Compound; Space group; Theory; Result; measured
VBiO4; #20; r²SCAN; total magnetic moment per atom 0.0 μB per atom; -
Ga3Zn2Ge5; #51; r²SCAN; "ρ_calc 5.92 g/cm³; signed distance to the hull of all other phases (positive above) 63 meV atom⁻¹; cohesive energy per atom 3.02 eV/atom; Fermi-level density of states 0.18 per eV per atom"; -
Mg3O2S; Immm; r2SCAN+rVV10; volume 12 Å³ per atom; -
CrF3; #14; r2SCAN+U; bulk modulus 41 GPa; CrF3 (R-3c): bulk modulus 29.2 GPa (high-pressure neutron powder diffraction)
MoZn2SrN4; #179; r²SCAN; volume 14 Å³ per atom; -
Sn3AlAg2Ge3; #51; r²SCAN; volume 25 Å³ per atom; -
V2GaInO6; #73; r2SCAN+U; formation energy per atom -2.2 eV/atom; -
MnSe2; Pnnm; HSE; HSE06 mean altermagnetic band splitting 0.049 eV; -